Calculated properties

Calculations on Rb2ZrCl4Br2 (I4/mmm) (on the lattice of Rb2TiCl4Br2) with AM05 yield a theoretical smallest valence-to-conduction band gap at the same k-point of 2.995 eV. In the lab, unstrained Rb2ZrCl4Br2 (alloy, Fm-3m) shows an optical gap of 3.78 eV (optical band gap).

With evGW0@r2SCAN, we obtain for trigonal AgLaLi2P2 (P-3m1) (under uniaxial strain of -1.5% in the [0001] direction) a theoretical smallest valence-to-conduction band gap at the same k-point of 0.713 eV.

With B3LYP, we obtain for triclinic CuO6Y3 (P-1) a theoretical smallest valence-to-conduction band gap at the same k-point of 2.820 eV.

With evGW0@r2SCAN, we obtain for trigonal IrKS2 (P3m1) a theoretical smallest valence-to-conduction band gap at the same k-point of 2.064 eV.

With TASK, we obtain for orthorhombic ordered Cd0.5Hg0.25Zn0.25Se (Amm2) a theoretical smallest valence-to-conduction band gap at the same k-point of 1.288 eV.

With HSE06, we obtain for zinc-blende ZnS (F-43m) (+3% shear strain between [110] and [001]) a theoretical smallest valence-to-conduction band gap at the same k-point of 3.294 eV. When unstrained ZnS (sphalerite, F-43m) is measured, the band gap is 3.6 eV (at Γ).

Calculations on chalcopyrite Ga0.5Al0.5N (+2.4% (100) biaxial strain, out-of-plane dimension fixed) with HSE06 yield a theoretical smallest valence-to-conduction band gap at the same k-point of 3.808 eV.

Calculations on rhombohedral Br6SnZr (R-3) with HSEsol yield a theoretical smallest valence-to-conduction band gap at the same k-point of 2.566 eV, a polycrystalline shear modulus in the Voigt-Reuss-Hill approximation of 10.67 GPa, a VRH-averaged elastic modulus E of 26.57 GPa, a C11 of 29.78 GPa, a C12 of 6.72 GPa and a C13 of 13.08 GPa.

With GGA-PBEsol, we obtain for CaMgTl2Cl6 (R-3) a theoretical smallest valence-to-conduction band gap at the same k-point of 4.265 eV.

Calculations on trigonal Ga5InSb6 (P3m1) (-3% (10-10) biaxial strain) with HSE12s yield a theoretical smallest valence-to-conduction band gap at the same k-point of 0.195 eV, an E(ε) − E(0) of 21.42 meV atom⁻¹ and a direction-averaged in-plane stress σ_ip (positive for tension) of -4.106 GPa.

Calculations on triclinic OsP4Si4 (P1) (under uniaxial strain of +1.5% in the [010] direction) with HISS yield a theoretical smallest valence-to-conduction band gap at the same k-point of 2.944 eV.

Calculations on rhombohedral ordered InP0.5As0.5 (R3m) (+3% (0001) biaxial strain, out-of-plane dimension fixed) with PBEsol+D3 (remark: doubtful: the gap is so narrow that the bands may be crossed or inverted) yield a theoretical smallest valence-to-conduction band gap at the same k-point of 0.066 eV.

Calculations on tetragonal LaO4V (I4_1/a) with CAM-B3LYP yield a theoretical smallest valence-to-conduction band gap at the same k-point of 8.167 eV.

With HSE06, we obtain for ZrTe (P63mc) (remark: doubtful: the gap is so narrow that the bands may be crossed or inverted) a theoretical smallest valence-to-conduction band gap at the same k-point of 0.390 eV.

Calculations on monoclinic NOTa (C2/m) (-1.2% (100) biaxial strain) with HSE06 yield a theoretical smallest valence-to-conduction band gap at the same k-point of 3.571 eV. As measured, unstrained NOTa (C2/m) has a smallest direct gap of 2.59 eV (powder, optical).

Calculations on monoclinic Ga2SeTe2 (Cc) (-1.5% (010) biaxial strain) with sX-LDA yield a theoretical smallest valence-to-conduction band gap at the same k-point of 1.582 eV. In the lab, unstrained Ga2SeTe2 (defect zincblende with ordered vacancy planes, F-43m) shows a band gap of 1.22 eV (optical transmission and reflectance).

Calculations on K3AlP2 (Ibam) (+2.4% biaxial strain in the (001) plane) with DSH yield a theoretical smallest valence-to-conduction band gap at the same k-point of 1.847 eV.

Calculations on rhombohedral ordered In0.2Al0.8P0.2As0.8 (R3m) (+3% (0001) biaxial strain) with r²SCAN yield a theoretical smallest valence-to-conduction band gap at the same k-point of 1.433 eV.

With r²SCAN, we obtain for trigonal Al2InN3 (P-3m1) (at 12 GPa) a theoretical smallest valence-to-conduction band gap at the same k-point of 3.938 eV.

With r2SCAN0, we obtain for ZrS2 (R-3m) (-1.5% biaxial strain in the (0001) plane) a theoretical smallest valence-to-conduction band gap at the same k-point of 3.479 eV.

Calculations on rhombohedral Al3As5B2 (R3m) (lattice fixed to that of Ga3B2As5) with GGA-PBEsol yield a theoretical smallest valence-to-conduction band gap at the same k-point of 0.443 eV.

Calculations on orthorhombic O5SnW (Amm2) with rMS-RPBEl yield a theoretical smallest valence-to-conduction band gap at the same k-point of 0.602 eV.

Calculations on monoclinic Be2Se3Zn (Cc) (+3.6% (001) biaxial strain) with HSE06 yield a theoretical smallest valence-to-conduction band gap at the same k-point of 3.513 eV.

Calculations on MoSiGe (P3212) (at 9 GPa) with HISS yield a theoretical smallest valence-to-conduction band gap at the same k-point of 1.229 eV.

With HSE06, we obtain for hexagonal LiO (under uniaxial strain of -1% in the [11-20] direction) a theoretical smallest valence-to-conduction band gap at the same k-point of 4.212 eV. In experiments on unstrained LiO (P63/mmc), the optical gap is 3.0 eV (powder, 295 K, UV/Vis diffuse reflectance).

Calculations on cubic Ag3HfNaSe4 (P-43m) with HSE06 yield a theoretical smallest valence-to-conduction band gap at the same k-point of 2.673 eV.

With HSE06, we obtain for InGa3P2Sb2 (Amm2) (on the lattice of InGa3P2As2) a theoretical smallest valence-to-conduction band gap at the same k-point of 0.656 eV.

With HSE06, we obtain for rhombohedral MgP2Rb4 (R-3m) a theoretical smallest valence-to-conduction band gap at the same k-point of 1.160 eV.

With SCAN, we obtain for alpha-CuGaO2 a theoretical smallest valence-to-conduction band gap at the same k-point of 2.165 eV. As measured, CuGaO2 (Pna21) has a band gap of 1.47 eV (powder, diffuse reflectance absorption edge).

With HSE06, we obtain for Al5P2As3 (I-4m2) a theoretical smallest valence-to-conduction band gap at the same k-point of 2.248 eV.

Calculations on monoclinic H2RbSn (C2) (lattice fixed to that of RbGeH2) with N12-SX yield a theoretical smallest valence-to-conduction band gap at the same k-point of 2.757 eV.

Calculations on monoclinic F6LiV (C2/m) (under uniaxial strain of +1.2% in the [001] direction) with optB88-vdW yield a theoretical smallest valence-to-conduction band gap at the same k-point of 3.048 eV.